orthorhombic Ti3TaSi4 (Pmmm), -1% uniaxial strain along [001]; DFT-PBEsol; longest distance from Si to its first shell of neighbours: 2.891 Å; mean transverse strain: 0.454 %
orthorhombic ordered Ta0.5Nb0.5N (Imm2), -1% biaxial strain in the (100) plane; PW91; volume: 10.8 Å³/atom
HfSe2, sheet, +2.4% uniaxial strain in its plane, at right angles to a shortest lattice vector, other dimensions held; DFT (LDA); energy relative to the unstrained cell: 4.956 meV/atom; uniaxial stress, positive in tension: 1.725 N/m
HBr (I4mm); r²SCAN+D3(BJ) (remark: doubtful); lattice constant a: 4.127 Å
orthorhombic WFe6Sr4O16 (Fmm2); PBE+U; volume: 18.9 Å³/atom
Ba3SrCrO6 (C2/c); PBE+U; lattice constant a: 10.07 Å; lattice constant b: 10.26 Å; lattice constant c: 7.186 Å; β of the conventional cell: 91.80 °
aluminum antimonide; DFT-PBE; calculated band gap: 1.21 eV [measured: band gap 1.58 eV (sphalerite, 300 K, indirect)]
La3NbO7 (Cmcm), -1.2% biaxial strain in the (001) plane; DFT (r2SCAN); calculated smallest direct gap: 3.407 eV
HfZrO4 (R-3m); TPSS; hole mass (harmonic mean over directions): 0.707 m_e
monoclinic Ti2ZrHfO8 (Pm), -1% uniaxial strain along [001]; MACE-MPA-0+D3(BJ) (machine-learned potential); energy relative to the unstrained cell: 0.239 meV/atom; uniaxial stress, positive in tension: -0.393 GPa
cubic cobalt (Fm-3m), -0.5% uniaxial strain along [110]; DFT-PBEsol; volume: 10.4 Å³/atom [measured: unstrained Co (Fm-3m): volume 11.13 Å³/atom (291 K, diffraction)]
monoclinic ordered Ta0.5Nb0.5W (P2/m); SevenNet-0 (machine-learned potential); lowest optical phonon at the zone centre (negative if imaginary): 57.72 cm⁻¹
BaAg2Se2 (I4/mmm), -1% biaxial strain in the (001) plane; SevenNet-0 (machine-learned potential); volume: 25.2 Å³/atom
trigonal Zn6Hg2S7Se (P3m1); Stillinger-Weber (force field); lowest optical phonon at the zone centre (negative if imaginary): 25.02 cm⁻¹
NaCl-type hafnium carbide; DFT-PBE; bulk modulus: 241 GPa [measured: bulk modulus 241 GPa (298 K)]
orthorhombic Pd5Pt (Pmmm); PET-OMat-S (machine-learned potential); formation energy: -0.02 eV/atom
Sc2Ge2Se2S3 (P3m1); r²SCAN+rVV10; volume: 21.7 Å³/atom
orthorhombic aluminum oxychloride (Pmmn), +2% uniaxial strain along [100], other dimensions held; r²SCAN+rVV10 (remark: without LO-TO splitting); highest zone-center phonon: 815 cm-1
monoclinic ordered Zn0.75Hg0.25Se (Pm); DFT-PBEsol; electron effective mass: 0.05 m_e
rhombohedral PbGe4Se3Te2 (R3m), -1.2% biaxial strain in the (0001) plane; optB88-vdW; volume: 27.7 Å³/atom
MnFeTe2 (P-3m1), -0.5% biaxial strain in the (0001) plane; DFT-PBE; density of states within about 0.2 eV of the Fermi level: 0.611 states/eV per atom; spin polarisation near the Fermi level: 1.80 %; largest spin moment on one atom: 3.297 μB
cubic CrPbO3 (Pm-3m); DFT (r2SCAN) (remark: not the ground state); volume: 11.5 Å³/atom
rutile hafnium oxide, +1.2% biaxial strain in the (001) plane; DFT-PBE (remark: without LO-TO splitting); highest zone-center phonon: 756 cm-1 [measured: unstrained HfO2 (P21/c): highest zone-centre phonon 773 cm⁻¹ (Raman scattering)]
monoclinic Mn2Cu2AsSb (P21/m), -4.5% uniaxial strain along [100]; DFT-PBE; lattice constant a: 6.116 Å; lattice constant b: 3.973 Å; lattice constant c: 7.898 Å; density: 7.505 g/cm³; mean distance to the nearest neighbour: 2.529 Å; shortest distance from Sb to its first shell of neighbours: 2.636 Å
rhombohedral ordered Mg0.2Zn0.8Se (R3m); DFT-PBE; volume: 24.2 Å³/atom
orthorhombic Al5Ti3 (Pmmm), +1% uniaxial strain along [100]; DFT-PBEsol; lattice constant a: 3.927 Å; lattice constant b: 3.991 Å; lattice constant c: 8.038 Å; density: 3.671 g/cm³; mean distance to the nearest neighbour: 2.751 Å; shortest distance from Al to its first shell of neighbours: 2.727 Å
CaMgF4 (Cmmm); HSE06@PBE; calculated band gap: 8.88 eV
monoclinic W2Nb5TiC4 (Pm), +1.6% uniaxial strain along [001]; PET-MAD-S 1.6 (machine-learned potential); energy relative to the unstrained cell: 2.949 meV/atom; uniaxial stress, positive in tension: 4.491 GPa
antifluorite lithium sulfide (Fm-3m), +2% biaxial strain in the (001) plane; DFT-PBEsol; energy relative to the unstrained cell: 3.539 meV/atom; mean in-plane stress, positive in tension: 1.831 GPa
tetragonal FePb2N2 (I4/mmm); rev-vdW-DF2; density of states within about 0.2 eV of the Fermi level: 0.517 states/eV per atom; largest spin moment on one atom: 2.980 μB
Na2NiAlF7 (Imma), +1.2% shear strain between [100] and [001]; hybrid DFT (HSE06); calculated band gap: 6.33 eV
WZ indium arsenide; LAK; volume: 30.0 Å³/atom [measured: InAs (F-43m): volume 27.79 Å³/atom (diffraction)]